DFT results

We ran PBE on a (100) film of TiPt (roughly 9 Å in thickness, outermost Pt sites occupied by Ni) and found that its work function is 4.01 eV. When the (100) surface of GaAl2N3 [Cmc21] (14.1 Å film) is calculated with HSE06@PBE, the electron affinity is 2.72 eV. We ran PBEsol on a sheet of CuO (remark: doubtful) and found that its lattice constant a is 3.829 Å. When the (100) surface plane of YCu$_{2}$ [Imma] (thickness t = 8.5 Å) is calculated with MACE-MPA-0 (machine-learned potential), the surface energy is 1.15 J/m2. When InGaAlN3 [P3m1] is calculated with vdW-DF-cx, the calculated widest gap near the Fermi level is 0.772 eV and the calculated gap between filled and empty levels is 0.772 eV. We ran r²SCAN0 on AgAuHg$_{2}$Te$_{2}$I$_{2}$ [Pmc2$_{1}$] and found that its calculated band gap is 2.22 eV. We ran r2SCAN on the (100) surface plane of MgPb [Pmma] (thickness t = 8.0 Å) and found that its work function is 3.75 eV. We ran PBEsol on a (111) film of CoSi$_{2}$ (roughly 9 Å in thickness, outermost Si sites occupied by Ti) and found that its density of states within about 0.2 eV of the Fermi level is 0.862 states/eV per atom. We ran PBE on B at the Si position (site 2 of 4) in SiO$_{2}$ [P1] (sublattice concentration 1/8) (remark: doubtful) and found that its substitution energy is 4.06 eV. We ran r2SCAN on the (110) surface plane of RhCo$_{4}$ [I4/m] (thickness t = 11.9 Å) and found that its work function is 4.29 eV. We ran r2SCAN on the (111) surface of Rb2PtI6 [Fm-3m] (19.3 Å film) and found that its electron affinity is 4.94 eV. We ran PBEsol on the (100) surface plane of In$_{5}$P$_{3}$Sb$_{2}$ [I$\bar{4}$m2] (thickness t = 8.7 Å) and found that its calculated smallest direct gap is 0.615 eV. When a (11-20) film of YGa$_{2}$ (approximately 13 Å thick) is calculated with r2SCAN, the calculated band gap is 0.00 eV. When the (001) surface of Sr2CuO4 [I4/mmm] (6.0 Å film) is calculated with r2SCAN, the work function is 3.90 eV. We ran PBE on the (11$\bar{2}$0) surface plane of hexagonal MoP (thickness t = 11.3 Å) and found that its work function is 4.57 eV. When the (010) surface plane of InAlN$_{2}$ [Pna2$_{1}$] (thickness t = 10.0 Å) is calculated with PBEsol, the surface energy is 1.88 J/m2. When the neutral Ge self-interstitial in chalcopyrite ZnGeAs$_{2}$ (32-atom host supercell, chemical potentials taken from the elemental phases) is calculated with PBE, the formation energy is 2.67 eV. In the lab, GaSe (phase not stated) shows an ionisation energy of 5.4 eV. When a sheet of beta-GaSe [P6$_{3}$/mmc] (4 monolayers) is calculated with PBEsol+D3(BJ)+SOC, the ionization potential is 5.22 eV. We ran PBE on HfZrTi$_{4}$V$_{2}$Si$_{8}$ [Cmmm] and found that its density of states within about 0.4 eV of the Fermi level is 0.632 states/eV per atom. We ran MACE-MPA-0 (machine-learned potential) on the (110) surface of Nb2TaCN2 [I4mm] (4.4 Å film) and found that its surface energy is 1.54 J/m2. When Sn at the P position (site 2 of 3) in InGa$_{5}$P$_{3}$As$_{3}$ [Pm] (sublattice concentration 1/6) is calculated with PBE (remark: doubtful: it includes the strain energy of another functional's geometry), the substitution energy is 1.63 eV. We ran PET-OMAD-S (machine-learned potential) on the (001) surface of PtPb4 [Ccce] (13.4 Å film) and found that its surface energy is 0.59 J/m2. We ran r2SCAN on Zn at the Al position (next to 4 N) in Ga$_{4}$Al$_{2}$N$_{5}$P [P3m1] (sublattice concentration 1/8) and found that its density of states within about 0.4 eV of the Fermi level is 0.035 states/eV per atom. We ran PBE on the (11$\bar{2}$0) surface plane of NiAl [R$\bar{3}$m] (thickness t = 8.2 Å) and found that its density of states within about 0.2 eV of the Fermi level is 0.590 states/eV per atom. We ran r²SCAN+D3(BJ)-ATM on a sheet of Be$_{2}$PI [R3m] (1L) and found that its cleavage energy is 0.30 J/m2. Experimentally, Ti (P63/mmc) has a work function of 4.33 eV. When the (110) surface plane of face-centered cubic Ti (thickness t = 8.6 Å) is calculated with PBE, the work function is 3.05 eV. We ran PBE on MgCd$_{4}$Te$_{5}$ [Imm2] and found that its volume is 36.0 Å³/atom. When the (110) surface plane of rocksalt RbH (thickness t = 10.5 Å) is calculated with r²SCAN+rVV10, the ionization potential is 3.31 eV. We ran LAK on Ge3SiO8 [C2] (remark: doubtful: it includes the strain energy of another functional's geometry) and found that its formation energy is -2.15 eV/atom. We ran r²SCAN+D3(BJ) on Mg$_{4}$I$_{5}$Br$_{3}$ [Cm] and found that its lattice constant a is 13.91 Å, its lattice constant b is 8.075 Å, its lattice constant c is 6.772 Å, its density is 4.244 g/cm³, its mean distance to the nearest neighbour is 2.780 Å and its β of the conventional cell is 91.92 °. We ran PBE+D3 on the (100) surface plane of Ga$_{2}$PSb [Pmn2$_{1}$] (thickness t = 8.3 Å) and found that its calculated smallest direct gap is 1.591 eV. When the (100) surface plane of PdNi [C2/m] (thickness t = 8.7 Å) is calculated with PBE, the surface energy is 1.53 J/m2.